DFT results

At the DFT (r2SCAN) level, ordered ScHf0.5Zr1.5Zn3 (space group I4mm) (ε_biax = -2% in the (001) plane) shows a relative change in the (001) interplanar spacing of 3.090 %. At the DFT (r2SCAN) level, ordered Mg0.25Cd0.5Zn0.25Te (space group P3m1) shows a hole effective mass mh* harmonically averaged over directions of 0.306 m_e. At the hybrid DFT (HSE06) level, Cs2TlCl3 (space group Immm) shows an atomic volume of 40.4 Å³ per atom. According to r2SCAN+D3(BJ), TiS3 (space group P21/m) has an atomic volume of 18.4 Å³ per atom. Measurements on it find a volume of 18.12 Å³/atom (293 K, diffraction). At the BLYP level, VIrGe (space group P-42m) (on the lattice of TaIrGe) shows a density of states within about 0.4 eV of the Fermi energy of 0.528 states/eV per atom. At the DFT (LDA) level, CoPtNi6Si8 (space group Pm) (remark: doubtful: it includes the strain energy of another functional's geometry) shows a formation enthalpy of -0.62 eV per atom. At the SevenNet-l3i5 (machine-learned potential) level, GaY3N4 (space group C2/m) shows an atomic volume of 13.7 Å³ per atom. At the DFT (r2SCAN) level, W6PtAl (space group Pm-3) (remark: doubtful) shows a density of states within about 0.2 eV of the Fermi energy of 0.346 states/eV per atom.